ordered Ga0.5Al0.5P0.5As0.5 (P3m1) (+1.5% (0001) biaxial strain) was studied in MS2, where its electron effective mass equals 0.11 electron masses.
Within r²SCAN, Cs2ZnClI3 (Immm) (on the lattice of Cs2CdClI3) is found to have an electron effective mass of 0.52 electron masses.
YGeTaO6 (P312) was studied in mBJ, where its electron effective mass equals 0.97 electron masses.
Bi2S3 (P31c) (-0.8% (0001) biaxial strain) was studied in HSE06, where its electron effective mass equals 0.25 electron masses. Experiment gives Bi2S3 (Pnma) an electron mass of 0.76 m_e (polycrystal, 3.4e+19 carriers per cm³, 295 K).
CBrN (Imm2) was studied in GLLB-SC, where its electron effective mass equals 0.86 electron masses.
Al3Sc2In2N7 (I4/mmm) (+0.75% (001) biaxial strain) was studied in r²SCAN, where its electron effective mass equals 0.36 electron masses.
Within WC, vacancy-ordered double perovskite Cs2PtCl6 (Fm-3m) (ε_[110] = -0.8%, uniaxial) (remark: doubtful) is found to have an electron effective mass of 0.85 electron masses.
TeAsI (C2/m) was studied in vdW-DF3-opt1, where its electron effective mass equals 0.20 electron masses.